First-principles data

Formula; Space group; Method; Result; measured
Ca₃SbN; P6₃/mmc; r2SCAN+rVV10; V/N 23.1 Å³/atom; Ca3SbN (Pm-3m): volume = 22.87 Å³/atom (diffraction)
CaMgS2; R-3m; r²SCAN; "κL along a at 300 K (BTE, r2SCAN) 8.93 W/m·K; b-axis lattice thermal conductivity at 300 K from the Boltzmann transport equation with r2SCAN 8.93 W/m·K; r2SCAN BTE lattice thermal conductivity along c at 300 K 10.47 W/m·K; MFP below which phonons contribute 50% of κ_lat at 300 K (r²SCAN, BTE) 15.0 nm; isotope-pure κph at T = 300 K, averaged over directions (BTE, r2SCAN) 9.81 W/m·K; four-phonon scattering rate of heat-carrying phonons normalized to their total rate at 300 K (Boltzmann equation, r2SCAN functional) 18.3 %"; -